Compound & Symmetry & System & Method & Volume [Å³ per atom] & experiment \\
\hline
Pb2ZrTiO6 & Pmm2 & -0.5% biaxial strain in the (001) plane & r2SCAN & 13.8 & - \\
ordered Si₀.₅Ge₀.₅ & P3m1, #156 & at 2 GPa & PBE & 21.5 & - \\
wurtzite InAs & - & - & CHGNet 0.3.0 (machine-learned potential) & 29.7 & InAs (F-43m): volume = 27.79 Å³/atom (diffraction) \\
ordered BaZr₀.₅Ti₀.₅O₃ & Amm2, #38 & +2% (100) biaxial strain & r²SCAN+rVV10 & 14.3 & - \\
ZnSnS2 & P4mm & - & rev-vdW-DF2 & 22.4 & - \\
NiO & R-3m & +1.2% biaxial strain in the (11-20) plane & rigid-ion Morse (force field) & 9.3 & unstrained NiO (Fm-3m): volume = 9.11 Å³/atom (diffraction) \\
Hf₅ZrN₆ & C2/m, #12 & - & MACE-MPA-0 (machine-learned potential) & 11.7 & - \\
IrCo₃ & P6̄m2, #187 & - & PBEsol & 11.6 & - \\
altaite (PbTe) & - & - & MACE-MPA-0 (machine-learned potential) & 35.4 & volume = 33.60 Å³/atom (diffraction) \\
NaMnZrO4 & Imma & - & PBE+U & 13.3 & - \\
HfZrTiSiO₈ & P2, #3 & +2% (100) biaxial strain & r2SCAN & 12.1 & - \\
Cs2NaAlCl6 & Fm-3m & - & PBEsol & 26.6 & - \\
Ti₄AlN₃ MAX phase & - & +2% (0001) biaxial strain & PBEsol & 11.4 & unstrained Ti4AlN3 (P63/mmc): volume = 11.33 Å³/atom (diffraction) \\
Co₃Fe & Pm3̄m, #221 & - & revPBE & 11.4 & - \\
PbAl₂HfO₆ & I4̄2m, #121 & - & SevenNet-l3i5 (machine-learned potential) & 10.5 & - \\
AgCuGa₂Se₄ & I4̄, #82 & -1% (001) biaxial strain & PBEsol & 22.9 & - \\